Calculated properties

When monoclinic Ca₂AuO₃ (space group C2/m) is calculated with r2SCAN+rVV10, the mean atomic volume is 13.8 Å^3/atom.
When orthorhombic CdSiN₂ (space group Pna2₁) is calculated with r2SCAN+rVV10, the density ρ is 5.94 g/cc and the cohesive energy is 4.73 eV atom⁻¹.
When orthorhombic ordered Ge₀.₅Si₀.₅C (space group Pmc2₁) is calculated with DD-r2SCANH with spin-orbit coupling, the theoretical band gap is 3.33 eV.
When orthorhombic ordered Cd₀.₅Zn₀.₅Sb (space group Pca2₁) is calculated with r2SCAN+rVV10, the ΔH_f is -0.07 eV atom⁻¹.
When rhombohedral ordered Sr₀.₅Ca₀.₅Os₃PtSb₁₂ (space group R-3) is calculated with HSE06, the theoretical band gap is 0.49 eV.
We ran DD-RSH-CAM with spin-orbit coupling on tetragonal KNaCuAsSe₄ (space group I-4) and found that its theoretical band gap is 2.24 eV.
In the lab, ZnGeAs2 (I-42d) shows a volume of 22.40 Å³/atom (diffraction). When chalcopyrite ZnGeAs2 (space group I-42d) is calculated with r2SCAN, the mean atomic volume is 22.5 Å^3/atom.
When columbite-type NiV₂O₆ (space group Pbcn) is calculated with r2SCAN+U, the modulus of rigidity is 75 GPa and the Young's modulus E is 196 GPa.
We ran a model fitted to full electron-phonon transport (PBEsol, on bands fitted to HSE06's, with spin-orbit coupling) on cubic ZnBe₃Se₄ (space group P-43m) (carriers: holes) and found that its highest direction-averaged hole power factor (PF), modeled by a fit to full matrix elements is 15 μW/(cm K²).
When the half-Heusler ZrCoBi (111) surface (ISPIN = 1) is calculated with r2SCAN (remark: may be polar), the E_surf is 1.69 J/m^2.
We ran phonons alone in PBEsol, with the spins held in order, at 300 K on cubic NbMnCo₂ (space group Fm-3m) and found that its phonon contribution to the electrical resistivity at 300 K is 15.73 μΩ·cm and its phonon-limited electron mean free path at 300 K is 13.6 nm.
In the lab, HBO2 (P21/c) shows a volume of 8.88 Å³/atom (diffraction). We ran r2SCAN on monoclinic HBO₂ (space group P2₁/c) and found that its mean atomic volume is 8.9 Å^3/atom.
When orthorhombic ordered In₁.₈₇₅Al₀.₁₂₅O₃ (space group Aea2) is calculated with r2SCAN, the density ρ is 6.83 g/cc, the ΔE vs. competing phases is 46 meV atom⁻¹ and the cohesive energy is 4.57 eV atom⁻¹.
When Sc3NbP4 (space group P63/mmc) is calculated with PBEsol, the ΔH_f is -1.41 eV atom⁻¹.
When the tetragonal ordered Hf₀.₅Ti₀.₅NiGe (100) surface (space group P-4m2) (ISPIN = 1) is calculated with r2SCAN (remark: may be polar), the E_surf is 2.35 J/m^2.
We ran r2SCAN on cubic ScHf₃N₄ (space group Pm-3m) and found that its α²F-weighted log-average phonon energy from r2SCAN is 29.1 meV, its λ_L (clean limit, r2SCAN) is 31 nm, its ξ_0 (clean limit, r2SCAN) is 179 nm, its spread of SC gap Δ(k) over the FS, r2SCAN is 57 % and its r2SCAN product λ⟨ω²⟩ of EPC constant and mean square phonon frequency is 1057 meV².